{"compound": "tetragonal titanium dioxide (TiO2)", "space_group": "P42/nmc", "method": "PET-OMat-S (machine-learned potential)", "volume per atom [Å3/atom]": 10, "experiment": "TiO2 (P42/mnm): volume = 10.39 Å³/atom (diffraction)"}
{"compound": "monoclinic S1 Se3 Ta1 W1", "space_group": "Pm", "method": "PBE+D3(BJ)", "volume per atom [Å3/atom]": 20}